DFT results

[r2SCAN+D4] C7H12Cl6N6O6 in #5, at 2 GPa: volume per atom = 11 Å^3/atom [experiment: C7H12Cl6N6O6 (C2) at ambient pressure: volume 12.30 Å³/atom (295 K, diffraction)]
[optB88-vdW] ordered TiS1.5Te0.5 in #156, at 6 GPa: volume per atom = 19 Å^3/atom
[DFT (PBEsol)] InTlF6 in #148: volume per atom = 15 Å^3/atom
[DFT (PBEsol)] Fe2CoMn3 in #10: minimum distance from Co to its nearest neighbors = 2.423 Å, longest Co bond length in the first coordination shell = 2.446 Å
[DFT (LDA)] AgAuIn8 in #21 (remark: doubtful): density of states N(E) averaged over approximately EF ± 0.2 eV = 0.398 states/eV per atom
[DFT (LDA)] AuAg5Sn6 in #164: volume per atom = 22 Å^3/atom
[DFT (PBEsol)] tin carbide in #186, -0.8% strain applied along the [11-20] axis: harmonic average of the effective mass of holes over crystal directions = 0.226 m_0, E(ε) − E(0) = 0.844 meV/atom, uniaxial tensile stress (negative in compression) = -1.913 GPa
[DFT (PBEsol)] ZrTiPd2Si2 in #160: harmonic average of the effective mass of holes over crystal directions = 0.769 m_0
[DFT (r2SCAN)] LaCuGe in #187, (0001) plane strained biaxially by -0.75%: relative change in the (0001) interplanar spacing = 0.454 %
[WC] Ru2NiGe2 in #107 (remark: doubtful: the average over energy may be far from the value at the Fermi level itself, and can even change the other way): density of states N(E) averaged over approximately EF ± 0.2 eV = 0.911 states/eV per atom
[DFT (LDA)] Sr2AgTl in #11 (remark: doubtful: it includes the strain energy of another functional's geometry): formation enthalpy = -0.3 eV per atom
[DFT (r2SCAN)] MgLa2SiO6 in #148, (0001) plane strained biaxially by -1.2%: volume per atom = 11 Å^3/atom
[hybrid DFT (HSE06)] BeZnSe2 in #26: formation enthalpy = -0.9 eV per atom
[HISS+SOC] C10H8Br2Cl2N2Pd in #2: calculated minimum direct band gap = 4.717 eV
[hybrid DFT (HSE06)] Ta3CrAl2C2 in #156: volume per atom = 13 Å^3/atom
[DFT (r2SCAN)] ScB4N5 in #44: calculated minimum direct band gap = 0.353 eV
[DFT (PBEsol)] Sb2GaPAs2 in #44: lowest ω_opt(Γ) (< 0 if imaginary) = 52.26 1/cm
[rev-vdW-DF2] C8H6O4 in P-1, at 1 GPa: calculated band gap Eg = 2.5 eV
[PET-OMat-S (machine-learned potential)] MgHg7S4Se4 in #156, (11-20) plane strained biaxially by -1.2%: volume per atom = 28 Å^3/atom
[GW (G₀W₀@HSE06)] Cs2Hg2Br2I3Cl in Pm, -0.8% uniaxial strain along [001]: calculated band gap Eg = 4.3 eV
[r2SCAN+D4+SOC] Al5GaSb5As in #1: calculated minimum direct band gap = 1.191 eV
[DFT (PBEsol)] WMn2B4 in Immm, +3% biaxial strain in the (010) plane: net spin moment = 0.5 μB per atom
[hybrid DFT (HSE06)] BeCdHgSe3 in #156: formation enthalpy = -0.5 eV per atom
[MS2] Ag4SiGeS6 in #1: CBM effective mass = 0.20 m_0
[MS-PBEl] V4N in #221: volume per atom = 12 Å^3/atom
[DFT (r2SCAN)] rutile tantalum dioxide in #136, +2.25% strain applied along the [100] axis: lattice parameter c = 2.844 Å, ρ = 9.985 g/cc, mean distance to the closest neighbouring atom = 2.008 Å, minimum distance from O to its nearest neighbors = 2.008 Å, longest O bond length in the first coordination shell = 2.084 Å, average lateral strain = -0.926 % [experiment: unstrained TaO2 (tetragonal, P42/mnm): a = 4.709, c = 3.065 Å, density 10 g/cm³ (298 K)]
[Stillinger-Weber (force field)] Cd3SSe2 in P3m1: volume per atom = 27 Å^3/atom
[DFT (PBEsol)] Mn3FePt4 in #123 (remark: not the ground state): net spin moment = 2.0 μB per atom
[DFT (LDA)] antiperovskite Sr3SnO in Pm-3m: modulus of rigidity (Hill average) = 43.52 GPa, modulus of elasticity (Hill average) = 103.6 GPa, C11 = 111.7 GPa, C12 = 27.78 GPa, C44 = 44.58 GPa, VRH Poisson's ratio = 0.190
[GLLB-SC] BeO in P42/mnm: CBM effective mass = 0.59 m_0
[DFT (LDA)] C6Al2Cl10N2S4 in #2: CBM effective mass = 1.47 m_0
[RS-DDH] CsNa2AsSe4 in #121, keeping the CsNa2SbSe4 lattice: calculated band gap Eg = 2.8 eV